DFT results

r²SCAN gives Nd2SmPa3O12 (space group P-3m1) an average volume per atom of 13.7 A^3/atom.

vdW-DF-cx gives Li2SrBi3TcO13 (space group P-3) an average volume per atom of 15.0 A^3/atom.

r²SCAN predicts that L12 ScGa3 (space group Pm-3m) has an average volume per atom of 16.9 A^3/atom. When it is measured, the volume is 17.17 Å³/atom (diffraction).

r2SCAN+rVV10 gives ordered GaSb0.75As0.25 (space group C2) an average volume per atom of 26.9 A^3/atom.

r²SCAN predicts that Sc2W3C5 (space group R-3m) has an average volume per atom of 11.0 A^3/atom.

r²SCAN gives LiSrGaN2 (space group P21/c) an average volume per atom of 13.1 A^3/atom. Measurements on LiSrGaN2 (C2/m) find a volume of 13.00 Å³/atom (diffraction).

r²SCAN gives BaNbCN (space group P4/nmm) an average volume per atom of 18.2 A^3/atom.

r²SCAN gives BaIrSi (space group Cmce) an average volume per atom of 26.4 A^3/atom.